{"formula": "trigonal vanadium disulfide", "sg": "#164", "xc": "r2SCAN+rVV10", "average volume per atom [Å3/atom]": 17.1}
{"formula": "delta-tantalum nitride", "sg": "#225", "experiment": "TaN (P6/mmm): volume 11.28 Å³/atom (diffraction)", "xc": "vdW-DF-cx", "average volume per atom [Å3/atom]": 10.6}
{"formula": "tetragonal Ag6AuPd", "sg": "#123", "case": "biaxial ε_∥ = -1.6%, (001) plane", "xc": "PBEsol", "average volume per atom [Å3/atom]": 16.3}
{"formula": "tetragonal Cd2SSe", "sg": "#123", "case": "ε_[001] = -0.8%, uniaxial", "xc": "MACE-MPA-0 (machine-learned potential)", "average volume per atom [Å3/atom]": 22.2}
{"formula": "tetragonal Al2BiLaO6", "sg": "#123", "xc": "SevenNet-0 (machine-learned potential)", "average volume per atom [Å3/atom]": 10.9}
{"formula": "3R-copper indium oxide", "experiment": "volume 13.60 Å³/atom (diffraction)", "xc": "PET-OMat-S (machine-learned potential)", "average volume per atom [Å3/atom]": 14.2}
{"formula": "rhombohedral Al2LaO6Y", "sg": "#155", "xc": "MACE-MPA-0+D3(BJ) (machine-learned potential)", "average volume per atom [Å3/atom]": 10.6}
{"formula": "Na3F2Cl", "sg": "Immm", "case": "Imm2 order", "xc": "r2SCAN", "average volume per atom [Å3/atom]": 15.6}
{"formula": "orthorhombic Ag3In3SbSn", "sg": "#25", "case": "ε_[010] = +1.2%, uniaxial", "xc": "MACE-MPA-0 (machine-learned potential)", "remark": "doubtful: it relaxed to a cell whose proportions differ from the given one's by over 8%", "average volume per atom [Å3/atom]": 24.3}
{"formula": "In6NAs5", "sg": "P3m1", "xc": "PBEsol", "average volume per atom [Å3/atom]": 25.9}
{"formula": "orthorhombic Co2NiSi6", "sg": "#65", "xc": "PET-OMAD-S (machine-learned potential)", "average volume per atom [Å3/atom]": 12.6}
{"formula": "monoclinic WO3", "sg": "P21/c", "experiment": "volume 13.22 Å³/atom (diffraction)", "xc": "PBE", "average volume per atom [Å3/atom]": 14.4}
{"formula": "tetragonal CdSe2Sn", "sg": "#99", "xc": "r2SCAN+rVV10", "average volume per atom [Å3/atom]": 27.2}
{"formula": "cubic CHgRu3", "sg": "#221", "xc": "PBE", "average volume per atom [Å3/atom]": 13.8}
{"formula": "ZnRh2O4", "sg": "Fd-3m", "experiment": "volume 11.12 Å³/atom (diffraction)", "xc": "CHGNet 0.3.0 (machine-learned potential)", "average volume per atom [Å3/atom]": 11.6}
{"formula": "GaNbO4", "sg": "P-4m2", "experiment": "GaNbO4 (C2): volume 12.59 Å³/atom (diffraction)", "xc": "MACE-MPA-0 (machine-learned potential)", "average volume per atom [Å3/atom]": 10.7}
{"formula": "cubic Co3Fe4Ni", "sg": "#229", "case": "ε_[001] = -1.5%, uniaxial", "xc": "EAM (force field)", "average volume per atom [Å3/atom]": 11.4}
{"formula": "GaInN2", "sg": "P4/mmm", "case": "at 3 GPa", "xc": "LDA", "average volume per atom [Å3/atom]": 10.7}
{"formula": "trigonal GeSiSn2", "sg": "#156", "xc": "GFN1-xTB (tight binding)", "average volume per atom [Å3/atom]": 27.6}
{"formula": "orthorhombic MoNbRu4Ti2", "sg": "#47", "xc": "r2SCAN", "average volume per atom [Å3/atom]": 14.8}
{"formula": "beta-quartz silica", "case": "biaxial ε_∥ = +1%, (0001) plane", "experiment": "unstrained SiO2 (P6222): volume 13.23 Å³/atom (diffraction)", "xc": "PBEsol", "average volume per atom [Å3/atom]": 13.9}
{"formula": "orthorhombic GeOV2", "sg": "#65", "xc": "PBEsol", "average volume per atom [Å3/atom]": 12.2}
{"formula": "SnGe3Si2N8", "sg": "Pm", "xc": "MACE-MPA-0 (machine-learned potential)", "average volume per atom [Å3/atom]": 12.7}
{"formula": "tetragonal HgK2O2", "sg": "#139", "case": "ε_[110] = +1%, uniaxial", "experiment": "unstrained HgK2O2 (I4/mmm): volume 21.42 Å³/atom (diffraction)", "xc": "PBE+SOC", "average volume per atom [Å3/atom]": 21.3}
{"formula": "monoclinic AgIn2", "sg": "#12", "experiment": "AgIn2 (I4/mcm): volume 22.17 Å³/atom (diffraction)", "xc": "PBEsol", "average volume per atom [Å3/atom]": 21.6}
{"formula": "L12 TiPd3", "sg": "Pm-3m", "experiment": "volume 13.94 Å³/atom (diffraction)", "xc": "PBEsol", "average volume per atom [Å3/atom]": 14.4}
{"formula": "cubic Fe3Sn", "sg": "#221", "experiment": "Fe3Sn (P63/mmc): volume 13.98 Å³/atom (diffraction)", "xc": "PBE", "average volume per atom [Å3/atom]": 13.9}
{"formula": "monoclinic Mg3O5Zn2", "sg": "#12", "case": "biaxial ε_∥ = -0.8%, (001) plane", "xc": "PET-OMAD-S (machine-learned potential)", "average volume per atom [Å3/atom]": 9.4}
{"formula": "Zn5Se4Te", "sg": "Imm2", "xc": "PBEsol", "average volume per atom [Å3/atom]": 23.5}
{"formula": "trigonal Cd3HgSe4", "sg": "#156", "xc": "Stillinger-Weber (force field)", "average volume per atom [Å3/atom]": 27.8}
{"formula": "cubic Ag3Mo", "sg": "#225", "xc": "r2SCAN", "remark": "not the ground state; doubtful: the cell isn't fully relaxed", "average volume per atom [Å3/atom]": 17.9}
{"formula": "Sn", "sg": "Ia-3", "experiment": "Sn (I41/amd): volume 27.05 Å³/atom (diffraction)", "xc": "PBE", "average volume per atom [Å3/atom]": 33.0}